Calculations on AlGaSc$_2$O$_6$ (P$\bar{6}$m2, #187) (-2.4% biaxial strain parallel to (0001)) with DFT (PBEsol) yield a hole conductivity effective mass (directional harmonic mean) of 1.245 m₀, a strain-induced change in total energy of 14.48 meV/atom and an avg. in-plane stress (+ = tension) of -9.200 GPa.
In the lab, unstrained SiO2 (P6222) shows a volume of 13.23 Å³/atom (diffraction). With non-SCC DFTB (tight binding), we obtain for SiO2 (P6222) (-1.2% biaxial strain in the (0001) plane) a V/N of 12.9 A^3/atom.
Calculations on LiZn (Pm-3m) with DFT (PBEsol) yield a K$_0$ of 40 GPa.
With DFT (LDA), we obtain for a nanosheet of ZrPbBr$_6$ (-1.5% in-plane biaxial strain) a computed E$_g$ of 2.55 eV.
With DFT (PBEsol), we obtain for LaBiSc2O6 (P4/mmm) (on the lattice of LaYSc2O6) a computed minimum vertical band gap of 1.967 eV.
Calculations on PdLi$_2$H$_4$ (I4/mmm, #139) with PET-OMAD-S (machine-learned potential) yield a V/N of 9.0 A^3/atom.
Calculations on Al$_2$TaTi$_5$C$_4$ (P3m1, #156) (+2.4% biaxial strain parallel to (0001), zero out-of-plane strain) with revTPSS yield a computed E$_g$ of 0.00 eV.
Calculations on GaAl4Sb5 (Imm2) (+1.5% biaxial strain in the (100) plane, other dimensions held) with DFT (PBEsol) yield a minimum optical phonon frequency ω$_{min}$ at the Γ point (imaginary modes negative) of 49.38 cm⁻¹.
Calculations on Ga$_2$AlIn$_3$N$_6$ (P31m, #157) with vdW-DF-cx yield a hole conductivity effective mass (directional harmonic mean) of 0.274 m₀.
Calculations on PtNi2CoAl2 (P4mm) with PET-OMat-S (machine-learned potential) yield a K$_0$ of 172 GPa.
Calculations on fluorite-type CoSi2 (Fm-3m) with DFT (r2SCAN) yield a density of states within about 0.2 eV of the Fermi energy of 0.324 states/eV per atom and a mean Fermi speed of 7.835 10⁵ m/s.
Calculations on Ta3Mo2 (Fmmm) with DFT (PBEsol) yield a computed E$_g$ of 0.00 eV.
In experiments on InSb (F-43m), the volume is 34.12 Å³/atom (diffraction). Calculations on wurtzite indium antimonide with r2SCAN+SOC yield a V/N of 35.3 A^3/atom.
Calculations on InZr$_2$Te$_3$ (P$\bar{3}$m1, #164) with DFT (PBE) yield a density of states within about 0.2 eV of the Fermi energy of 0.475 states/eV per atom.
With PET-OMat-S (machine-learned potential), we obtain for LiCrTe2 (P-3m1) a minimum optical phonon frequency ω$_{min}$ at the Γ point (imaginary modes negative) of 115.3 cm⁻¹.
Experimentally, OsS2 (Pa-3) has an optical gap of 2.0 eV (300 K, direct). Calculations on pyrite-type OsS2 (Pa-3) with vdW-DF yield a computed E$_g$ of 0.00 eV.
Calculations on WO3 (P4/nmm) with DFT (PBE) yield a polycrystalline shear modulus in the Voigt-Reuss-Hill approximation of 89.69 GPa, a VRH Young's modulus of 225.0 GPa, a ΔE (vs. P6/mmm phase) of -27.86 meV/atom, a Poisson's ratio (Hill) of 0.254 and a polycrystalline longitudinal elastic wave velocity v$_l$ of 6.372 km/s.
With DFT (PBEsol), we obtain for Zr$_3$Ge$_3$N$_8$ (R3, #146) (+2% biaxial strain parallel to (0001), zero out-of-plane strain) (remark: doubtful) a hole conductivity effective mass (directional harmonic mean) of 1.999 m₀.
In experiments on unstrained MoGe2 (Pnma), the volume is 15.65 Å³/atom (diffraction). With DFT (PBE), we obtain for orthorhombic molybdenum digermanide (+3% strain applied along the [001] axis) a V/N of 16.3 A^3/atom.
Calculations on Al$_2$AsSb (P3m1, #156) with LDA (VWN) yield a computed minimum vertical band gap of 0.206 eV.
With DFT (r2SCAN), we obtain for MoW (Cmme, #67) (+2% biaxial strain parallel to (100)) a density of states within about 0.2 eV of the Fermi energy of 0.487 states/eV per atom, a mean Fermi speed of 7.462 10⁵ m/s and an avg. in-plane stress (+ = tension) of 10.55 GPa.
With DFT (PBEsol), we obtain for Li2PTaO6 (R3) (remark: doubtful: it includes the strain energy of another functional's geometry) a formation energy from the elements of -2.41 eV/atom.
With hybrid DFT (HSE06), we obtain for MgS (P63mc) a computed E$_g$ of 4.45 eV.
Calculations on Ga$_4$MnNd (Cmcm, #63) with DFT (PBE) yield a formation energy from the elements of -0.37 eV/atom.